* ordered Si0.5Ge0.5 (No. 194): r²SCAN+SOC (remark: doubtful: it includes the strain energy of another functional's geometry) ΔE relative to P21 457.1 meV/atom
* δ2-MoN, +2.4% [0001] uniaxial strain: DFT-PBE V/N 10.1 A^3/atom [experiment: unstrained MoN (P63mc): volume = 10.01 Å³/atom (diffraction)]
* defect chalcopyrite CdIn2Se4 (I-4): GLLB-SC theoretical direct band gap 1.900 eV [experiment: smallest direct gap = 1.49 eV (β, absorption edge)]
* AlCoCuTi (No. 47): revPBE electronic density of states near the Fermi level (within about 0.2 eV) 0.815 states/eV per atom, average Fermi velocity 3.158 10⁵ m/s
* Ge7S3Se4 (No. 160), R3m-ordered, unlike-pair fraction 43%: DFT-PBEsol density 5.248 g/cm3, average nearest-neighbor distance ⟨dNN⟩ 2.613 angstrom, lattice constant a 3.852 angstrom, c lattice constant 67.99 angstrom
* ordered Zr0.75Ti0.25O2 (No. 121), -1% isotropic strain within the (001) plane: rigid-ion Morse (force field) V/N 11.0 A^3/atom
* wurtzite ZnS (P63mc), -1.5% biaxial strain in the (0001) plane: PBEsol+D3(BJ) E_strained − E_unstrained 4.902 meV/atom, avg. in-plane stress (+ = tension) -2.546 GPa
* C2HfN3Ti4 (No. 44), -2% isotropic strain within the (001) plane: DFT-PBE lattice constant a 3.026 angstrom, b lattice parameter 4.253 angstrom, c lattice constant 15.59 angstrom, density 7.220 g/cm3, average nearest-neighbor distance ⟨dNN⟩ 2.117 angstrom, min. Ti–1NN distance 2.096 angstrom
* BGa2N4Y (No. 156), keeping the ScGa2BN4 lattice: SCAN theoretical direct band gap 2.517 eV
* hexagonal close-packed Na: DFT-PBEsol compression modulus 8 GPa [experiment: Na (bcc, Im-3m): bulk modulus = 6.967 GPa (298 K, annealed)]
* hcp Zr, +1% [11-20] uniaxial strain: DFT (r2SCAN) V/N 23.6 A^3/atom [experiment: unstrained Zr (P63/mmc): volume = 23.28 Å³/atom (diffraction)]
* ordered ScIn0.5Ga0.5O3 (No. 1), P1-ordered, unlike-pair fraction 57%: DFT-PBE effective mass of electrons 0.40 mₑ
* GaLaO3 (No. 74), ε = +1.5% along [001], all other strain components zero: PBE+D3 E_strained − E_unstrained 2.668 meV/atom, longitudinal stress in uniaxial tension (+) or compression (−) 4.666 GPa
* ordered Hf0.5Ti0.5O2 (No. 7): DFT-PBEsol theoretical direct band gap 2.947 eV
* PbSeTe4Zn4 (No. 160): MACE-MPA-0 (machine-learned potential) V/N 31.4 A^3/atom
* Hf3In2Ga3 (P-6m2): PET-OMat-S (machine-learned potential) (remark: without LO-TO splitting) top zone-centre optical mode 194 cm-1
* CoCuSn2 (No. 164): DFT-PBEsol V/N 17.2 A^3/atom
* Ag2AuSn (No. 156), +0.5% isotropic strain within the (0001) plane: r²SCAN+D3(BJ) (remark: doubtful) electronic density of states near the Fermi level (within about 0.2 eV) 0.297 states/eV per atom
* GdInN2 (No. 166), under biaxial strain of +3% in the (0001) plane, other dimensions fixed: DFT-PBE average nearest-neighbor distance ⟨dNN⟩ 2.474 angstrom, min. N–1NN distance 2.473 angstrom, longest N–neighbour distance in the first coordination sphere 2.478 angstrom
* NiO2, atomically thin sheet: PET-MAD-S 1.6 (machine-learned potential) (remark: without LO-TO splitting) top zone-centre optical mode 660 cm-1
* rhombohedral perovskite KNbO3: DFT-PBEsol theoretical direct band gap 2.756 eV
* CsNaCl2 (R-3m): HSE06@PBE theoretical direct band gap 5.857 eV
* ordered Sn0.25Si0.75O2 (No. 65), atomic ordering with Cmmm symmetry: SevenNet-0 (machine-learned potential) V/N 9.1 A^3/atom
* N2OSi2 (No. 36), -0.8% isotropic strain within the (001) plane: DFT-PBEsol lattice constant a 8.859 angstrom, b lattice parameter 5.477 angstrom, c lattice constant 4.877 angstrom, density 2.812 g/cm3, average nearest-neighbor distance ⟨dNN⟩ 1.668 angstrom, min. O–1NN distance 1.630 angstrom [experiment: N2OSi2 (Cmc21): a = 8.872, b = 5.492, c = 4.849 Å (diffraction, on the paper's own axes); unstrained N2OSi2 (sinoite, Cmc21): density = 2.84 g/cm³ (calculated from X-ray cell)]
* Sb2SeTe2 (No. 160), +1.6% isotropic strain within the (0001) plane: PBE+D3(BJ) V/N 30.0 A^3/atom [experiment: unstrained Sb2SeTe2 (R-3m): volume = 30.32 Å³/atom (302 K, diffraction)]
* 3C-CGe, under biaxial strain of -2.25% in the (110) plane, other dimensions fixed: DFT (LDA) effective mass of electrons 0.32 mₑ
* SnSiO4 (P2), +1.5% uniaxial strain along [010], other dimensions held: HSE06@PBE theoretical energy band gap 4.55 eV
* ordered Ga0.5Al0.5N (No. 156), P3m1-ordered, unlike-pair fraction 12%: RPBE+D3 (remark: doubtful: it includes the strain energy of another functional's geometry) formation energy per atom -0.83 eV per atom
* ScGeBiSe4, sheet: DFT-PBEsol effective mass of electrons 0.23 mₑ
* wurtzite MgO (No. 186), keeping the ZnO lattice: DFT (r2SCAN) effective mass of electrons 0.36 mₑ
* O4SbSc (No. 65), [001]–[010] shear strain: +5.4%: HSEsol theoretical direct band gap 2.963 eV
* Ti3Fe3Sn2 (P-6m2): DFT-PBEsol density 7.397 g/cm3, average nearest-neighbor distance ⟨dNN⟩ 2.620 angstrom, lattice constant a 5.673 angstrom, c lattice constant 4.418 angstrom, average distance from the Ti site to its 12 nearest neighbors 2.773 angstrom